Simulation summary

Crystal & Symmetry & System & Functional & Remark & Result & lab value \\
\hline
Pb4SnSe5 & I4/mmm & +1.6% biaxial strain in the (001) plane & DFT (r2SCAN) & - & volume 29.9 Å3/atom & - \\
PdCo$_{2}$RuSi$_{8}$ & P4/mmm & - & DFT (PBEsol) & - & volume 13.8 Å3/atom & - \\
karrooite (MgTi2O5) & Cmcm & - & rigid-ion Morse (force field) & - & volume 11.7 Å3/atom & volume = 11.37 Å³/atom (diffraction) \\
ZnK6Se4 & P6_3mc, No. 186 & - & PET-MAD-S 1.6 (machine-learned potential) & - & volume 32.3 Å3/atom & - \\
TaW6N7 & R-3 & - & DFT (PBEsol) & - & ΔH$_{f}$ -0.19 eV/atom & - \\
stannic sulfide & I-42d & - & DFT (r2SCAN) & - & length of lattice vector a 5.897 Å; unit cell dimension c 9.930 Å; volumetric mass density 3.517 g cm⁻³; nearest-neighbor distance averaged over all atoms 2.409 Å & SnS2 (berndtite, P-3m1): density = 4.5 g/cm³ (synthetic) \\
MoSeTe & R3m & - & r2SCAN+D3(BJ)-ATM & - & hole effective mass m$_{h}$* harmonically averaged over directions 1.101 m_e; VRH shear modulus G 29.75 GPa; aggregate Young's modulus Y (VRH) 72.46 GPa; elastic tensor component C$_{11}$ 153.2 GPa; elastic tensor component C$_{12}$ 37.50 GPa & - \\
ordered ZnSn$_{0.5}$Ge$_{0.5}$O$_{3}$ & R3 & - & DFT (PBE) & - & length of lattice vector a 5.215 Å; unit cell dimension c 13.76 Å; volumetric mass density 6.427 g cm⁻³; nearest-neighbor distance averaged over all atoms 1.965 Å; smallest first-neighbour distance of oxygen 1.914 Å; maximum first-shell O–neighbour separation r$_{max}$ 2.324 Å & - \\
magnesium monosulfide & Fm-3m & constrained to the MgSe lattice & DFT (PBE) & - & nearest-neighbor distance averaged over all atoms 2.754 Å; average distance from the S site to its 6 nearest neighbors 2.754 Å & - \\
LaAgOS & P4/nmm & - & AM05 & - & frequency of the lowest Γ-point optical mode (negative values denote imaginary frequencies) 48.70 cm-1 & - \\
Pd2InSb & P21 & at 4 GPa & DFT (PBEsol) & doubtful & electronic DOS in a window of about ±0.2 eV centered on the Fermi energy 0.285 states/eV per atom & - \\
ordered Sn$_{0.5}$Si$_{0.5}$O$_{2}$ & C2 & +3% strain along the [001] axis, no transverse cell relaxation & DFT (PBE) & - & electron effective mass m* 0.68 m_e & - \\
manganese disulphide & Pnnm & - & MACE-MPA-0 (machine-learned potential) & not the ground state & ΔH$_{f}$ -0.54 eV/atom & MnS2 (hauerite, Pa-3): formation enthalpy = -223.8 kJ/mol (298 K) \\
RuCrN2 & P3m1 & - & PET-OMat-S (machine-learned potential) & - & VRH shear modulus G 33.43 GPa; aggregate Young's modulus Y (VRH) 95.20 GPa; elastic tensor component C$_{11}$ 231.2 GPa; elastic tensor component C$_{12}$ 183.0 GPa; elastic tensor component C$_{13}$ 179.5 GPa; elastic tensor component C$_{33}$ 378.2 GPa & - \\
InGaAl2O6 & R3 & +1.6% uniaxial strain along [0001], other dimensions held & HSE06@PBE & - & calculated bandgap energy 4.46 eV & - \\
YN & Fm-3m & on the lattice of ScN & PET-OMat-S (machine-learned potential) & - & VRH shear modulus G 188.7 GPa; aggregate Young's modulus Y (VRH) 485.6 GPa; elastic tensor component C$_{11}$ 848.2 GPa; elastic tensor component C$_{12}$ 144.7 GPa; elastic tensor component C$_{44}$ 121.0 GPa; polycrystalline Poisson's ratio ν (Hill average) 0.287 & - \\